formula  space group  case  method  remark  result  observed
CdMg$_2$ZnTe$_4$  P-42m, No. 111  +2% [100] uniaxial strain  CHGNet 0.3.0+D3(BJ) (machine-learned potential)  -  atomic volume 32 Å3/atom  -
MoTiN$_2$  P-6m2, No. 187  -  PET-MAD-S 1.6 (machine-learned potential)  -  atomic volume 10 Å3/atom  -
Cu3Au-type PdCu$_3$  -  +1% isotropic strain within the (111) plane  PET-OMAD-S (machine-learned potential)  -  E$_{strained}$ − E$_{unstrained}$ 2.246 meV atom⁻¹; average in-plane stress (tensile positive) 2.877 GPa  -
ordered Pd$_2$Ge$_{0.5}$Sn$_{0.5}$  P-6m2, No. 187  at 7.5 GPa  WC  -  computed bandgap energy 0.0 eV  -
TiCoNiSi$_6$  P3m1, No. 156  -1% [11-20] uniaxial strain  LDA  -  DOS near E$_F$ (about ±0.2 eV) 0.272 states/eV per atom  -
SnGeSi  Cm  -1.6% biaxial strain in the (001) plane  GFN1-xTB (tight binding)  -  atomic volume 25 Å3/atom  -
ordered Cd$_{0.25}$Zn$_{0.75}$S  P3m1, No. 156  -  PET-OMat-S (machine-learned potential)  -  lowest Γ-point phonon frequency excluding acoustic modes (imaginary reported as negative) 44.44 cm-1  -
CuBS$_2$  R3m, No. 160  -  GGA-PBE  doubtful: the gap is so narrow that the bands may be inverted  hole effective mass (harmonic mean over directions) 0.547 mₑ  -
YTaO$_4$  C2/m, No. 12  -2% [100] uniaxial strain  GGA-PBE  -  atomic volume 15 Å3/atom  unstrained YTaO4 (P2/c): volume = 12.25 Å³/atom (diffraction)
TaWTe$_4$  -  2D form  GGA-PBE  -  DOS near E$_F$ (about ±0.2 eV) 0.657 states/eV per atom  -
BiGa$_3$Se$_2$Te$_4$  R3m, No. 160  -  optB88-vdW  doubtful: it includes the strain energy of another functional's geometry  enthalpy of formation -0.2 eV per atom  -
K$_4$ZnBi$_2$  C222$_1$, No. 20  -  PET-OMat-S (machine-learned potential)  -  enthalpy of formation -0.3 eV per atom  -
SnSiO4  P63  -  SevenNet-0 (machine-learned potential)  -  atomic volume 20 Å3/atom  -
ScInSi$_2$O$_7$  C2, No. 5  +1.5% shear deformation between [010] and [001]  GGA-PBEsol  -  average electron effective mass 0.52 mₑ  -
ordered Cd$_{0.5}$Zn$_{0.5}$Te  P-4m2, No. 115  -1% [100] uniaxial strain  HSE06@PBE  -  computed bandgap energy 1.7 eV  -
PbH$_4$  Cmcm, No. 63  -  LDA  -  atomic volume 11 Å3/atom  -
CdMnSeTe  I-4m2, No. 119  -  GGA-PBE  not the ground state  net spin moment 1.2 μB/atom  -
WN  P6$_3$mc, No. 186  -  SevenNet-0 (machine-learned potential)  -  enthalpy of formation -0.2 eV per atom  WN (phase not stated): formation enthalpy = -24 kJ/mol
NaMn$_2$Ga$_3$O$_8$  Pmna, No. 53  -  PBE+U  -  atomic volume 11 Å3/atom  -
Ag$_3$Pt  Pm-3m, No. 221  +1.5% isotropic strain within the (001) plane  GGA-PBEsol  -  mean Fermi velocity ⟨v$_F$⟩ 8.364 10⁵ m/s; E$_{strained}$ − E$_{unstrained}$ 1.542 meV atom⁻¹; average in-plane stress (tensile positive) 1.263 GPa  -
pyrochlore Hg$_2$Nb$_2$O$_7$  -  +0.5% isotropic strain within the (001) plane  HSE06+D3(BJ)-ATM  -  computed minimum vertical band gap 2.634 eV  -
ordered Sn$_{0.125}$Si$_{0.375}$Ge$_{0.5}$  I2$_1$2$_1$2$_1$, No. 24  -  HSE03  -  computed bandgap energy 0.7 eV  -
ordered GaSe$_{0.25}$S$_{0.75}$  P3m1, No. 156  -  PBE+D3(BJ)  without LO-TO splitting  highest-frequency Γ mode without LO–TO splitting 350 cm-1  -
CdBe5Se6  P3m1  -  GGA-PBEsol  -  crystallographic density D$_x$ 4.709 g cm⁻³; mean nearest-neighbour distance 2.252 Å; lattice parameter a 3.705 Å; cell parameter along the c axis 18.72 Å; average of the 4 shortest interatomic distances from the Be site 2.250 Å  -
Zr$_3$N$_2$O$_3$  Cmc2$_1$, No. 36  -1% isotropic strain within the (100) plane  GGA-PBEsol  -  longest O bond length in the first coordination shell 2.327 Å; lattice strain perpendicular to the (100) planes 0.957 %  -
Au  Fm-3m, No. 225  -  MACE-MPA-0 (machine-learned potential)  -  bulk modulus K 135 GPa  bulk modulus = 167 GPa
Fe$_2$CoIn  P4/mmm, No. 123  -  revPBE  -  net spin moment 1.6 μB/atom  -
GeSi$_2$O$_6$  C2, No. 5  -1.6% [001] uniaxial strain  GGA-PBEsol  doubtful  hole effective mass (harmonic mean over directions) 3.120 mₑ  -
KI$_3$  I4/mmm, No. 139  -  LDA  doubtful: it relaxed to a cell whose proportions differ from the given one's by over 8%  atomic volume 38 Å3/atom  -
h-ScN  P63/mmc  -1% uniaxial strain along [0001]  GGA-PBEsol  -  lowest Γ-point phonon frequency excluding acoustic modes (imaginary reported as negative) 283.9 cm-1  -
TaWMo  P3m1  -  GGA-PBE  -  DOS near E$_F$ (about ±0.2 eV) 0.781 states/eV per atom; mean Fermi velocity ⟨v$_F$⟩ 5.506 10⁵ m/s  -
SrPbSn$_2$O$_6$  Amm2, No. 38  -  GGA-PBE  doubtful  hole effective mass (harmonic mean over directions) 1.191 mₑ  -